According to r2SCAN+rVV10, the BiInTe (001) surface (space group Pnma, #62) has an ionization energy of 5.22 eV. At the r²SCAN level, Ho2Ga3Si (space group Pmm2) (remark: 4f levels left out) shows a theoretical band gap of 0.00 eV. At the r2SCAN+rVV10 level, the Ti2AlGe3 (110) surface (space group Amm2, #38) shows a work function of 4.30 eV. At the rev-vdW-DF2 level, EuGe2-type CaSi2 (space group P-3m1) shows a volume of 21.2 Å³ per atom. Experimentally, CaSi2 (P-3m1) has a volume of 22.25 Å³/atom (diffraction). At the r2SCAN+rVV10 level, InSbSe4 (space group P2/m) shows a magnetic moment of 0.00 μB per atom. At the r2SCANh level, CaLaMgSbO6 (space group Pc) shows a theoretical band gap of 5.61 eV. At the r²SCAN level, the (010) surface of Pd2Zn (space group Pnma) shows a work function of 4.67 eV. According to G0W0 from r2SCAN, with spin-orbit coupling where it matters, averaged at 300 K, over all directions, chalcopyrite LiInSe2 (space group I-42d) has a mean hole mass by G0W0 of 0.894 mₑ. According to r²SCAN, Al6Ge5 (space group R-3c, #167) has a lattice thermal conductivity in its best direction at 300 K by the Boltzmann equation in r2SCAN of 7.02 W/(m K). According to r2SCAN+rVV10, Ti3O3N2 (space group Cmcm, #63) has a volume of 11.3 Å³ per atom. According to r²SCAN, Fe5Al6 (space group Immm) has a density of 5.03 g/cm³, an energy above competing phases of 48 meV/atom, a cohesive energy of 4.29 eV/atom and a states at Fermi level of 0.40 per eV per atom. At the r²SCAN level, HgZn3Te4 (space group Pmn2_1, #31) shows an electronic permittivity by r2SCAN of 8.55.